{"formula": "CsCl-type CuZr", "case": "+2% isotropic strain within the (111) plane", "xc": "DFT (PBEsol)", "volume [Å³ per atom]": 17}
{"formula": "AuIn4 intermetallic", "sg": "C2/m", "case": "-0.8% [010] uniaxial strain", "xc": "r²SCAN+rVV10", "density of states within about 0.2 eV of the Fermi level [states/eV per atom]": 0.376}
{"formula": "Mo6Co7 mu phase", "case": "(0001) in-plane biaxial strain of +1.6%, no out-of-plane cell relaxation", "xc": "WC", "magnetic moment [μB per atom]": 0.1}
{"formula": "iron cobalt boride Fe5CoB6", "sg": "Amm2", "case": "(100) in-plane biaxial strain of +3.6%, no out-of-plane cell relaxation", "xc": "WC", "density of states within about 0.4 eV of the Fermi level [states/eV per atom]": 0.718, "spin polarisation near the Fermi level [%]": -42.31, "largest spin moment on one atom [μB]": 1.786}
{"formula": "indium oxide In2O3", "sg": "C2/m", "xc": "MS2", "remark": "doubtful: it includes the strain energy of another functional's geometry", "formation energy [eV per atom]": -1.6, "measured": "In2O3 (Ia-3): formation enthalpy = -221.3 kcal/mol (298 K)"}
{"formula": "Fe3Ir4Ni2Si3", "sg": "P-3m1", "xc": "DFT (PBE)", "spin polarisation near the Fermi level [%]": -42.16, "largest spin moment on one atom [μB]": 2.827}
{"formula": "ordered W0.5Mo0.5Se1.75Te0.25", "sg": "Pm", "case": "(100) in-plane biaxial strain of +1.5%, no out-of-plane cell relaxation", "xc": "GFN1-xTB (tight binding)", "remark": "doubtful: it relaxed to a cell whose proportions differ from the given one's by over 8%", "hole mass (harmonic mean over directions) [m_e]": 0.556, "energy relative to the unstrained cell [meV/atom]": 4.689, "mean in-plane stress, positive in tension [GPa]": 2.486}
{"formula": "CoRhNiAl3 intermetallic", "sg": "P3m1", "xc": "WC", "magnetic moment [μB per atom]": 0.1}
{"formula": "rutile FeF2", "case": "+2% isotropic strain within the (001) plane", "xc": "MACE-MPA-0 (machine-learned potential)", "energy relative to the unstrained cell [meV/atom]": 3.260, "mean in-plane stress, positive in tension [GPa]": 1.912}
{"formula": "hafnium zirconium niobium nitride HfZrNbN3", "sg": "I4mm", "xc": "PET-MAD-S 1.6 (machine-learned potential)", "volume [Å³ per atom]": 12}
{"formula": "ordered W0.75Mo0.25SSe", "sg": "P3m1", "case": "-2% isotropic strain within the (0001) plane", "xc": "GLLB-SC", "electron effective mass [electron masses]": 0.49}
{"formula": "ordered In0.5GaAl0.5S3", "sg": "R3", "xc": "PBE+D3(BJ)", "electron effective mass [electron masses]": 0.11}
{"formula": "wurtzite ZnSe", "xc": "DFT (LDA)", "density [g/cm³]": 5.587, "mean distance to the nearest neighbour [Å]": 2.405, "lattice constant a [Å]": 3.920, "lattice constant c [Å]": 6.447, "shortest distance from Zn to another atom [Å]": 2.405, "measured": "density = 5.26 g/cm³ (wurtzite, 300 K), a = 3.996, c = 6.53 Å (hexagonal)"}
{"formula": "β-SnS", "case": "-2.4% [001] uniaxial strain", "xc": "rev-vdW-DF2", "lattice constant a [Å]": 4.133, "lattice constant b [Å]": 11.55, "lattice constant c [Å]": 4.003, "density [g/cm³]": 5.242, "mean distance to the nearest neighbour [Å]": 2.608, "shortest distance from S to its first shell of neighbours [Å]": 2.608, "measured": "unstrained SnS (orthorhombic, Pnma): density = 5.22 g/cm³ (298 K)"}
{"formula": "barium titanium tin oxide Ba2TiSnO6", "sg": "P4/mmm", "case": "+1% [001] uniaxial strain", "xc": "hybrid DFT (HSE06)", "theoretical band gap [eV]": 3.9}
{"formula": "ordered InTe0.5S0.5", "sg": "Fmmm", "case": "(100) in-plane biaxial strain of +2%, no out-of-plane cell relaxation", "xc": "DFT (PBE)", "theoretical band gap [eV]": 0.2}
{"formula": "cesium potassium chromium fluoride Cs2KCrF7", "sg": "P4/mbm", "xc": "PBE+U", "volume [Å³ per atom]": 20}
{"formula": "calcium lead fluoride CaPbF4", "sg": "R-3m", "xc": "DFT (PBEsol)", "elastic constant C13 [GPa]": 64.76, "elastic constant C33 [GPa]": 122.7, "elastic constant C44 [GPa]": 36.59, "Poisson's ratio (Hill average)": 0.343, "longitudinal speed of sound in a polycrystal [km/s]": 4.499, "transverse speed of sound in a polycrystal [km/s]": 2.201}
{"formula": "titanium nitride TiN", "sg": "P6_3/mmc", "case": "uniaxially strained by +2% along [11-20], zero transverse strain", "xc": "DFT (PBEsol)", "mean distance to the nearest neighbour [Å]": 2.123, "shortest distance from N to its first shell of neighbours [Å]": 2.111, "longest distance from N to its first shell of neighbours [Å]": 2.173}
{"formula": "cesium copper bromide CsCu2Br3", "sg": "Cmcm", "case": "+1% [010] uniaxial strain", "xc": "DFT (PBEsol)", "electron effective mass [electron masses]": 0.31}
{"formula": "ordered MoS0.5SeTe0.5", "sg": "P3m1", "case": "-1.6% isotropic strain within the (0001) plane", "xc": "PBE+D3(BJ)", "energy relative to the unstrained cell [meV/atom]": 7.538, "mean in-plane stress, positive in tension [GPa]": -3.718}
{"formula": "niobium molybdenum nitride NbMoN2", "sg": "P6_3/mmc", "case": "+1.6% [0001] uniaxial strain", "xc": "MACE-MPA-0 (machine-learned potential)", "energy relative to the unstrained cell [meV/atom]": 6.311, "uniaxial stress, positive in tension [GPa]": 12.26}
{"formula": "Li2Al2SiGe3O12", "sg": "P1", "case": "+0.8% uniaxial strain along [100]", "xc": "DFT (PBE)", "lattice constant a [Å]": 5.480, "lattice constant b [Å]": 6.510, "lattice constant c [Å]": 6.566, "density [g/cm³]": 3.881, "mean distance to the nearest neighbour [Å]": 1.765, "shortest distance from Ge to its first shell of neighbours [Å]": 1.714}
{"formula": "lanthanum oxide La2O3", "sg": "P6/mmm", "case": "initial space group P-62m", "xc": "HSE06@PBE", "theoretical smallest direct gap [eV]": 3.532, "measured": "La2O3 (C-form, Ia-3): optical gap = 5.6 eV (film, onset of strong absorption, UV absorption edge)"}
{"formula": "Ga2AlN3", "sg": "P3m1", "case": "at 4 GPa", "xc": "DFT (PBE)", "theoretical band gap [eV]": 2.5, "measured": "Ga2AlN3 (alloy, P63mc): band gap = 4.09 eV (film, photoluminescence peak)"}
{"formula": "ordered Sn0.25Ge0.75Se", "sg": "R3m", "xc": "DFT (PBEsol)", "density [g/cm³]": 5.812, "mean distance to the nearest neighbour [Å]": 2.689}
{"formula": "Sn6C5Ge", "sg": "P3m1", "xc": "r²SCAN+rVV10", "remark": "doubtful", "density of states within about 0.4 eV of the Fermi level [states/eV per atom]": 0.162}
{"formula": "β-Zr2N2S", "case": "+3% [1-100] uniaxial strain", "xc": "DFT (r2SCAN)", "volume [Å³ per atom]": 15, "measured": "unstrained Zr2N2S (P63/mmc): volume = 14.47 Å³/atom (diffraction)"}
{"formula": "4H-Cu", "sg": "P6_3/mmc", "case": "+0.5% [11-20] uniaxial strain", "xc": "DFT (LDA)", "lowest optical phonon at the zone centre (negative if imaginary) [cm⁻¹]": 84.59}
{"formula": "iron nickel titanium oxide FeNiTi2O6", "sg": "R3", "case": "-1% isotropic strain within the (0001) plane", "xc": "SevenNet-0 (machine-learned potential)", "energy relative to the unstrained cell [meV/atom]": 1.665, "mean in-plane stress, positive in tension [GPa]": -2.503}
{"formula": "LaScBr4Cl2", "sg": "Pm", "case": "-0.75% [001] uniaxial strain", "xc": "HSEsol", "remark": "doubtful: the cell may not be fully relaxed", "theoretical band gap [eV]": 3.6}
{"formula": "Cu3TaAs2I2", "sg": "Cmm2", "case": "-1.5% biaxial strain in the (010) plane", "xc": "DFT (PBEsol)", "volume [Å³ per atom]": 23}